Computed values

hcp yttrium | DFT-PBE | elastic stiffness c33 80.14 GPa | elastic stiffness c44 24.62 GPa | polycrystalline Poisson's ratio ν (Hill average) 0.245 | polycrystalline longitudinal sound velocity 4.126 km s⁻¹ | transverse sound velocity v_t of the polycrystalline aggregate 2.397 km s⁻¹ | Debye characteristic temperature from elastic data 246.7 K; vs experiment: C33 76.9 GPa, C44 24.3 GPa (295 K, measured values compiled by Hearmon), Poisson's ratio 0.258 (hcp), longitudinal speed of sound 4280 m/s (α), transverse speed of sound 2.38 km/s (293 K), Debye temperature 258 K (α, 0 K, from elastic constants)
LaGa2 (#191) | DFT (LDA) | density of states within about 0.2 eV of the Fermi energy 0.608 states/eV per atom | mean Fermi speed 4.223 10⁵ m/s | G_VRH 57.24 GPa | polycrystalline Young's modulus (Hill) 137.9 GPa | elastic stiffness c11 172.1 GPa | elastic stiffness c12 46.98 GPa
MoSiC2 (#115) | optB88-vdW (remark: doubtful: it includes the strain energy of another functional's geometry) | formation energy from the elements 0.21 eV per atom
Heusler HfPd2Al (#225), at 16 GPa | DFT (LDA) | density of states within about 0.2 eV of the Fermi energy 0.562 states/eV per atom | mean Fermi speed 4.609 10⁵ m/s
Pt2Si (I4/mmm), +3% biaxial strain in the (001) plane | PET-MAD-S 1.6 (machine-learned potential) | lowest Γ-point phonon frequency excluding acoustic modes (imaginary reported as negative) 127.2 cm⁻¹
anti-CdI2-type silver subfluoride | DFT-PBEsol (remark: without LO-TO splitting) | highest-frequency Γ mode without LO–TO splitting 257 cm⁻¹
2H-SiC (P63mc), started as wurtzite | PET-MAD-S 1.6+D3(BJ) (machine-learned potential) | ΔE relative to the ZB phase 13.01 meV atom⁻¹
NbWMo2 (#65) | DFT-PBEsol | intrinsic resistivity at 300 K 4.8 micro-ohm cm
rock-salt tin telluride (#225) | DFT-PBEsol | cell parameter a 6.280 Å | mass per unit volume 6.606 g cm⁻³ | average nearest-neighbor distance 3.140 Å | avg. distance from Sn to its 6 NNs 3.140 Å; vs experiment: a = 6.328 Å, density 6.48 g/cm³
zinc-blende GaSb (F-43m), at 1 GPa | DFT-PBEsol | cell parameter a 6.074 Å | mass per unit volume 5.676 g cm⁻³ | average nearest-neighbor distance 2.630 Å | distance from antimony to the closest atom in its first coordination shell 2.630 Å | maximum first-shell bond length around antimony 2.630 Å | volume change -1.867 %; vs experiment: GaSb (zincblende, F-43m) at ambient pressure: a = 6.095 Å (77 K), density 5610 kg/m³ (298 K)
rutile-type osmium dioxide, at 15 GPa | DFT-PBEsol | density of states within about 0.2 eV of the Fermi energy 0.425 states/eV per atom | direction-averaged ω_p 3.615 eV | bare in-plane plasma frequency ω_p,ab 3.666 eV | free-carrier plasma energy in the c direction 3.513 eV | (ρλ)_avg over directions 14.77 10⁻¹⁶ Ω m² | basal-plane ρλ 14.36 10⁻¹⁶ Ω m²
wurtzite GaN (P63mc) | GFN1-xTB (tight binding) | elastic stiffness c44 42.48 GPa | polycrystalline Poisson's ratio ν (Hill average) 0.270 | Vickers hardness (empirical model) 7.990 GPa | polycrystalline longitudinal sound velocity 5.599 km s⁻¹ | transverse sound velocity v_t of the polycrystalline aggregate 3.141 km s⁻¹ | Debye characteristic temperature from elastic data 443.0 K; vs experiment: C44 105 GPa (wurtzite, single crystal, bulk), Poisson's ratio 0.183 (298 K), Vickers hardness 12 GPa, longitudinal speed of sound 8 km/s (wurtzite), transverse speed of sound 4.444 km/s (single crystal, average of measured single-crystal elastic constants), Debye temperature 600 K (wurtzite)
TaMo3 (#123) | DFT (r2SCAN) | formation energy from the elements -0.13 eV per atom
ordered Cd0.25Zn0.75S (#8), at the lattice parameters of CdZn3Se4 | WC | calculated bandgap 1.30 eV; vs experiment: Cd0.25Zn0.75S (alloy, P63mc): band gap 3.2 eV (film, optical absorption)
alpha-hafnium, +3% [0001]/[11-20] shear strain | DFT-PBEsol | electron-phonon coupling constant λ 0.436 | electron mean free path λ (300 K) 4.700 nm; vs experiment: unstrained Hf (P63/mmc): electron–phonon coupling constant 0.34 (empirical, from tunnelling, Tc and specific heat)
rock-salt yttrium antimonide (#225) | PET-OMat-S (machine-learned potential) | atomic volume 29.9 Å3/atom; vs experiment: volume 29.28 Å³/atom (diffraction)